- orthorhombic MgB2O4 (Pbcn, #60): HSE average volume per atom 9.9 Å^3/atom
- Be(OH)F (Pna21): r2SCAN+rVV10 average volume per atom 7.9 Å^3/atom
- orthorhombic KTlBi2S4 (Imma, #74): r2SCAN+rVV10 average volume per atom 26.5 Å^3/atom
- Tl5S2I (P4/mbm): r2SCAN+rVV10 average volume per atom 31.9 Å^3/atom
- cubic RbTl3Br4 (Im-3m, #229): r2SCAN+rVV10 average volume per atom 31.4 Å^3/atom
- SrTh2N2F4 (P-3m1): r²SCAN average volume per atom 15.8 Å^3/atom
- SnSiF6 (P1): r²SCAN average volume per atom 13.6 Å^3/atom
- tetragonal Ba2ZrN2Cl2 (I4/mmm, #139): r2SCAN+rVV10 average volume per atom 21.6 Å^3/atom
- Ca2PbSb2 (P-3m1): r²SCAN average volume per atom 33.3 Å^3/atom
- NiAs-type TiAs: r²SCAN average volume per atom 17.6 Å^3/atom
- tetragonal KAlBr4 (I41/a, #88): r2SCAN+rVV10 average volume per atom 32.5 Å^3/atom
- Tl3MoO4(HSeO3)·2H2O (P1): r2SCAN+rVV10 average volume per atom 14.4 Å^3/atom
- CsGa7 (R-3m): r²SCAN average volume per atom 23.0 Å^3/atom; vs expt.: volume = 22.97 Å³/atom (diffraction)
- cubic K3NaH4 (Pm-3m, #221): rev-vdW-DF2 average volume per atom 20.4 Å^3/atom
- orthorhombic CaPbO3: r²SCAN average volume per atom 13.7 Å^3/atom
- tetragonal Lu2Rh (I4/mmm, #139): r²SCAN average volume per atom 23.0 Å^3/atom
- LaCrO3 (R-3c): r2SCAN+U average volume per atom 11.8 Å^3/atom; vs expt.: volume = 11.79 Å³/atom (diffraction)
- monoclinic KAsH2 (P21, #4): r2SCAN+rVV10 average volume per atom 20.4 Å^3/atom
- orthorhombic Zr3Sn (Cmcm, #63): r²SCAN average volume per atom 22.4 Å^3/atom; vs expt.: Zr3Sn (Pm-3n): volume = 22.31 Å³/atom (diffraction)
- orthorhombic Ca3Ti2ON4 (Immm, #71): r2SCAN+rVV10 average volume per atom 13.6 Å^3/atom
- tetragonal NaLiS (P4/nmm, #129): vdW-DF3-opt2 average volume per atom 17.2 Å^3/atom
- orthorhombic AgScOBr (Pmmn, #59): r2SCAN+rVV10 average volume per atom 21.1 Å^3/atom
- cubic ZnS2 (Pa-3, #205): r²SCAN average volume per atom 17.5 Å^3/atom
- Cs2Zr3O7 (P-1): r2SCAN+rVV10 average volume per atom 18.6 Å^3/atom